Task: estimate the r2SCAN meta-GGA result for ordered MgSe0.2S0.8 (I4/mmm) (remark: without LO-TO splitting).
Answer: top zone-centre optical mode 358 cm^-1

Q: What does r2SCAN meta-GGA give for OsSb2 (Pnnm) (remark: without LO-TO splitting)?
A: The top zone-centre optical mode is 232 cm^-1.

Task: estimate the r2SCAN meta-GGA result for CuAl2-type iron digermanide (remark: without LO-TO splitting).
Answer: top zone-centre optical mode 295 cm^-1

Task: estimate the r2SCAN+rVV10 result for Sr4AsPBr2 (P2/m) (remark: without LO-TO splitting).
Answer: top zone-centre optical mode 245 cm^-1

Q: What does r2SCAN+rVV10 give for CaSb4Te7 (P-3m1) (remark: without LO-TO splitting)?
A: The top zone-centre optical mode is 214 cm^-1.

Task: estimate the r2SCAN+rVV10 result for Cu6TaVTe8 (P-4m2) (remark: without LO-TO splitting).
Answer: top zone-centre optical mode 300 cm^-1

Q: What does r2SCAN+U give for BaSrNiWO6 (F-43m) (remark: without LO-TO splitting)?
A: The top zone-centre optical mode is 842 cm^-1.

Task: estimate the r2SCAN+rVV10 result for MoSeS (P-3m1) (remark: without LO-TO splitting).
Answer: top zone-centre optical mode 446 cm^-1
As measured, MoSeS (Janus 2H-type monolayer, P3m1) has a highest zone-centre phonon of 444 cm⁻¹ (monolayer, 10 K, Raman).

Q: What does r2SCAN meta-GGA give for Ca6NbO8 (Fm-3m) (remark: without LO-TO splitting)?
A: The top zone-centre optical mode is 603 cm^-1.

Q: What does r2SCAN meta-GGA give for Fe3ZnC (R-3m) (remark: without LO-TO splitting)?
A: The top zone-centre optical mode is 743 cm^-1.

Q: What does r2SCAN+rVV10 give for Cu2AuF8 (P-1) (remark: without LO-TO splitting)?
A: The top zone-centre optical mode is 551 cm^-1.

Task: estimate the r2SCAN+rVV10 result for Sr3Sb2Te2S4 (R-3m) (remark: without LO-TO splitting).
Answer: top zone-centre optical mode 277 cm^-1